crystal  space group  system  method  result  lab value
triclinic La6Nb5SiO24  P-1  -  r2SCAN  E_f -3.34 eV atom⁻¹  -
trigonal KLa3Hf4Sb2Te2O24  P-3  -  r2SCAN  net spin moment 0.00 Bohr magnetons per atom  -
KCu3S2  C2/m  -  HSE06  calculated Eg^dir 1.62 eV  band gap 1.46 eV (powder, UV-vis absorption)
orthorhombic CsNaTeOF6  Cmc21  -  r2SCAN  average volume per atom 16.7 Å³/atom  -
monoclinic KC4Bi2Se  P2/m  -  r2SCAN+rVV10  shear modulus of elasticity 32 GPa; Young's modulus of elasticity 80 GPa  -
orthorhombic Ge7SiO16  Cmmm  -  r2SCAN+rVV10  DOS effective mass of electrons mde 0.30 mₑ; hole density-of-states effective mass 1.53 mₑ; minimum energy separation to the next conduction band for states near the CBM 2.02 eV; electron effective mass in the lightest direction 0.26 mₑ; effective electron mass mn* in the direction of largest mass 0.33 mₑ; absolute CBM offset between spin channels 0.00 eV  -
monoclinic Li3BaCaPN4  Cc  -  r2SCAN  average volume per atom 12.2 Å³/atom  -
orthorhombic Cr2Zr2SnO12  Pbcn  -  r2SCAN  net spin moment 0.00 Bohr magnetons per atom  -
tetragonal FePt2Zn  P4/mmm  -  r2SCAN  ρ 15.12 g/cc; E_hull (compound itself excluded from the hull) 2 meV atom⁻¹; cohesive energy (E_coh) 4.86 eV atom⁻¹; density of states at the Fermi level 0.39 per eV per atom  -
orthorhombic Ba2ZnSe3(111)  Pnma  -  r2SCAN+rVV10  specific surface energy 0.64 J m-2  -
cubic tin ditelluride (SnTe2)  Pa-3  (100) surface plane  r2SCAN  specific surface energy 0.08 J m-2  -
cubic Mg2Hg2OF6  Fd-3m  -  r2SCAN  bulk modulus K 110 GPa  -
trigonal Ga37As34(0001)  P3m1  -  r2SCAN+rVV10  specific surface energy 0.89 J m-2  -
monoclinic TmCu3I3Cl3(201)  C2/m  -  r2SCAN  specific surface energy 0.18 J m-2  -
NaLi3Mg4Sb4O16  I-42d  -  r2SCAN  ρ 4.54 g/cc; E_hull (compound itself excluded from the hull) 19 meV atom⁻¹; cohesive energy (E_coh) 4.60 eV atom⁻¹  -
LuY8Mn7O24  P-1  -  r2SCAN+U  shear modulus of elasticity 72 GPa; Young's modulus of elasticity 189 GPa  -
tetragonal CaPbS2  I41/amd  -  r2SCAN+rVV10  net spin moment 0.00 Bohr magnetons per atom  -
tetragonal Cu2MgI4(001)  I-42m  -  r2SCAN+rVV10  specific surface energy 0.31 J m-2  -
CaSb2O4  P42/mbc  -  a calculation of effective masses (r2SCAN on HSE06's structure, without spin-orbit coupling)  absolute CBM offset between spin channels 0.00 eV; energy of the next band above the CBM at the same k-point, relative to the CBM 0.40 eV; closest approach in energy of the top valence band to the next lower band around the VBM 0.00 eV; mh* along the lightest direction 1.35 mₑ; largest principal effective mass of holes 2.01 mₑ; energy separation between the VBM and the opposite-spin valence band edge 0.00 eV  -
monoclinic antimony(V) oxide (Sb2O5)  C2/m  -  HSE06  average volume per atom 12.0 Å³/atom  Sb2O5 (C2/c): volume 11.37 Å³/atom (diffraction)
monoclinic Ti2InO  C2/m  treated as non-magnetic  r2SCAN  average volume per atom 14.6 Å³/atom  -
monoclinic Ni7CuSi4  Pm  -  r2SCAN  average volume per atom 10.8 Å³/atom  -
orthorhombic Pb3Ru4O13  Pmma  -  r2SCAN  energy required to liberate one O2 molecule 1.17 eV per molecule; first-step weight loss due to O2 release 1.6 %  -
monoclinic La4Y2O9  C2/m  -  r2SCAN  calculated Eg^dir 4.12 eV  -